Calculated properties

With PBEsol, we obtain for trigonal Al2Ge2La (space group P-3m1, no. 164) a cell parameter a of 4.291 angstrom, a unit-cell parameter c of 6.935 angstrom, a density of 5.078 g/cm^3, an average nearest-neighbor distance of 2.667 angstrom and a shortest interatomic distance of 2.560 angstrom. In experiments on Al2Ge2La (P-3m1), a = 4.297, c = 7.013 Å (diffraction). With HSE06, we obtain for substitutional Na on the Hf site in monoclinic HfS3 (space group P2_1/m, no. 11) (1 in 8) a calculated largest energy gap near the Fermi level of 0.764 eV, a calculated energy gap between occupied and unoccupied states of 0.595 eV, a M_tot per cell of 1 μB and a largest local magnetic moment (spin contribution) of 0.205 μB. When undoped HfS3 (ZrSe3 type, P21/m) is measured, the optical gap is 2.8 eV (optical absorption). Calculations on the (010) surface of FeCo5Ni12 (space group Cmmm) (10.5 Å film) with MEAM (force field) yield a surface energy σ of 1.88 J/m2. With HSE06, we obtain for Li3TaNb2Co3Al3 (space group Imm2) a calculated bandgap of 1.10 eV. With HSE06, we obtain for orthorhombic Cu5Ni(010) (space group Amm2, no. 38) (3.8 Å film) a work function Φ of 4.31 eV. With LDA, we obtain for neutral interstitial F in trigonal F6HgNaRb (space group P312, no. 149) (27-atom cell, from the pure elements) (remark: doubtful: it includes the strain energy of another functional's geometry) an energy of formation of -0.48 eV. Calculations on In7GaAs6Sb2 (space group Pm) with PET-OMat-S (machine-learned potential) yield a compression modulus of 45 GPa. Calculations on trigonal Mo2Se6Ti (space group P3m1, no. 156) with HSE06 yield a D(E) averaged from about 0.4 eV below to about 0.4 eV above EF of 0.103 states/eV per atom. With PBEsol, we obtain for a neutral La vacancy defect (6-fold site) in tetragonal C2La3N3Rh2 (space group I4/mmm, no. 139) (50-atom cell) a D(E) averaged from about 0.4 eV below to about 0.4 eV above EF of 0.261 states/eV per atom. With r²SCAN+D4, we obtain for rhombohedral O3Te(10-10) (space group R-3c, no. 167) (5.7 Å film) a surface energy σ of 1.53 J/m2. With optB88-vdW, we obtain for monoclinic K2PbSSe(010) (space group P2_1/m, no. 11) (6.5 Å film) an IP of 3.60 eV. Calculations on a neutral Cu vacancy defect (14-fold site) in tetragonal Cu2Ga2NiPdZr2 (space group P-4m2, no. 115) (32-atom cell) with r²SCAN+rVV10 yield a D(E) averaged from about 0.4 eV below to about 0.4 eV above EF of 0.432 states/eV per atom. Calculations on RuNi4Si10 (space group R-3m) with PBEsol yield a cell parameter a of 3.826 angstrom and a unit-cell parameter c of 47.42 angstrom. With PBEsol, we obtain for a neutral H interstitial in rhombohedral I6KNa2Y (space group R3, no. 146) (30-atom cell, from the pure elements) an energy of formation of 1.81 eV. Calculations on a neutral H interstitial in BaPd2Bi3 (space group R-3m) (24-atom cell, from the pure elements) with LDA (remark: doubtful: it includes the strain energy of another functional's geometry) yield an energy of formation of 0.92 eV. With r²SCAN, we obtain for rhombohedral ordered K0.5Rb0.5PtF6 (space group R-3m, no. 166) a density of 5.032 g/cm^3, an average nearest-neighbor distance of 2.026 angstrom, a cell parameter a of 7.589 angstrom, a unit-cell parameter c of 14.74 angstrom, an average distance from Rb to its 12 nearest neighbors of 2.965 angstrom and an average distance from K to its 12 nearest neighbors of 2.864 angstrom. Calculations on substitutional S on the O site in a sheet of I2O2Sr2Zn (1 in 8) with HSEsol yield an electron affinity of 3.24 eV. Calculations on tetragonal C3Ta2W(001) (space group I4/mmm, no. 139) (13.2 Å film) with TM (remark: doubtful: it includes the strain energy of another functional's geometry) yield a surface energy σ of 1.64 J/m2. Calculations on the (010) surface of YC (space group C2/m) (7.0 Å film) with HSE06 yield a D(E) averaged from about 0.2 eV below to about 0.2 eV above EF of 0.395 states/eV per atom. Calculations on AuAg2In (space group I4/mmm) with PBEsol yield a minimum optical phonon frequency ω_min at the Γ point (imaginary modes negative) of 77.07 cm⁻¹. With PBEsol, we obtain for hexagonal La2O3 (space group P-3m1, no. 164) an elastic stiffness c44 of 64.22 GPa, a Poisson's ratio νH in the Hill approximation of 0.342, a longitudinal wave velocity of the polycrystalline aggregate of 5.178 km/s, a transverse elastic wave velocity in the polycrystal of 2.538 km/s and a Debye temperature from elastic constants of 337.1 K. In the lab, it shows a Debye temperature of 433 K. Calculations on a neutral Te vacancy defect in a sheet of TeZr (36-atom cell) with PBEsol yield a work function Φ of 3.70 eV. Calculations on substitutional Sn on the Al site in antiperovskite AlCCe3 (1 in 8) with PBEsol yield a cell parameter a of 4.860 angstrom, an average of the 12 shortest interatomic distances from the doping site of 3.463 angstrom and an atomic volume change ΔΩ/Ω0 of 0.374 %. With HSE06, we obtain for substitutional Pt on the Ni site in cubic Ga7Ni3 (space group Im-3m, no. 229) (1 in 12) an energy of substitution of -0.85 eV.